CoNi2Sb8 (#2) / r2SCAN / crystal density 7.778 g/cm3 / average nearest-neighbor distance 2.570 Å / lattice parameter a 5.360 Å / b-axis length 6.435 Å / unit-cell edge length c 7.627 Å / average Sb-site bond length (first coordination sphere) 2.644 Å
Ba2SnAs2 (#71) / r2SCAN / crystal density 5.833 g/cm3 / average nearest-neighbor distance 3.022 Å / lattice parameter a 4.730 Å / b-axis length 6.582 Å / unit-cell edge length c 9.936 Å / As-site bond length averaged over the 9 nearest neighbours 3.272 Å
LaGdBiO2 (#123) / PBEsol / crystal density 8.291 g/cm3 / average nearest-neighbor distance 2.544 Å / lattice parameter a 3.947 Å / unit-cell edge length c 13.81 Å / Gd-site bond length averaged over the 4 nearest neighbours 2.262 Å
rutile-type zirconia / HSE06 / crystal density 5.340 g/cm3 / average nearest-neighbor distance 2.101 Å / lattice parameter a 4.857 Å / unit-cell edge length c 3.249 Å / minimum nearest-neighbour distance for Zr 2.101 Å; vs lab value: ZrO2 (phase not stated): density 5.75 g/cm³ (ceramic, listed as bulk density)
MgTiO3 (R32), R32 order with 75% unlike pairs / HSE06 / crystal density 3.938 g/cm3 / average nearest-neighbor distance 1.966 Å; vs lab value: MgTiO3 (hexagonal, R-3): density 3.85 g/cm³ (298 K)
GaAlN2 (#25) / r2SCAN / crystal density 4.745 g/cm3 / average nearest-neighbor distance 1.910 Å / lattice parameter a 3.140 Å / b-axis length 3.140 Å / unit-cell edge length c 13.28 Å / N-site bond length averaged over the 4 nearest neighbours 1.921 Å
antiperovskite Cr3SnN / PBEsol / crystal density 8.205 g/cm3 / average nearest-neighbor distance 2.101 Å / lattice parameter a 3.880 Å / Sn-site bond length averaged over the 12 nearest neighbours 2.744 Å; vs lab value: a = 3.974 Å
TlIBr6 (#2) / r2SCAN / crystal density 4.479 g/cm3 / average nearest-neighbor distance 2.701 Å / lattice parameter a 5.409 Å / b-axis length 7.248 Å / unit-cell edge length c 8.320 Å / Tl-site bond length averaged over the 6 nearest neighbours 3.490 Å
galena (lead sulfide), -0.5% biaxial strain in the (110) plane / r2SCAN / crystal density 7.498 g/cm3 / average nearest-neighbor distance 2.972 Å / minimum first-shell distance around S 2.972 Å / distance from S to its farthest first-shell neighbor 2.986 Å / out-of-plane strain ε_⊥ for the (110) orientation 0.384 %; vs lab value: unstrained PbS (cubic, Fm-3m): density 7.61 g/cm³
IrPtCuAl3 (Cmmm) / r2SCAN / crystal density 10.78 g/cm3 / average nearest-neighbor distance 2.560 Å / lattice parameter a 4.186 Å / b-axis length 12.60 Å / unit-cell edge length c 12.43 Å / Ir-site bond length averaged over the 14 nearest neighbours 2.763 Å
Y2TaNbPb2 (#115) / r2SCAN / crystal density 9.793 g/cm3 / average nearest-neighbor distance 3.021 Å / lattice parameter a 4.244 Å / unit-cell edge length c 8.153 Å / Pb-site bond length averaged over the 9 nearest neighbours 3.059 Å
MgIrRhAl (#216), +3% biaxial strain in the (001) plane / r2SCAN / crystal density 9.986 g/cm3 / average nearest-neighbor distance 2.656 Å / minimum first-shell distance around Rh 2.656 Å / distance from Rh to its farthest first-shell neighbor 2.656 Å / out-of-plane strain ε_⊥ for the (001) orientation -1.903 %